germanium monophosphide (No. 160) | r2SCAN+rVV10 | volume: 22.0 Å³ per atom; vs measured: GeP (C2/m): volume = 20.75 Å³/atom (90 K, diffraction)
Ga2Al2B3P7 (I-4m2) | r2SCAN (remark: without LO-TO splitting) | highest zone-center phonon: 675 cm⁻¹
FrLiS (No. 63) | HSE06 | computed smallest direct gap: 2.779 eV
MnPd5 (No. 189) | TM (remark: not the ground state) | magnetic moment: 0.90 μB per atom
CsCdCuSe2 (No. 67), on the lattice of CsMgCuSe2 | LDA | computed smallest direct gap: 1.744 eV
LaCoIn5 (No. 123) | r2SCAN | density: 7.816 g/cm³ | mean distance to the nearest neighbour: 2.880 Å | lattice constant a: 4.635 Å | lattice constant c: 7.634 Å | mean distance from the La site to its 12 nearest neighbours: 3.312 Å; vs measured: a = 4.64 Å (single crystal, single-crystal X-ray diffraction)
SrPdGe3 (I4mm) | r2SCAN+rVV10 | formation energy: -0.58 eV per atom
CuGaAl (No. 216) | SevenNet-0 (machine-learned potential) | volume: 16.0 Å³ per atom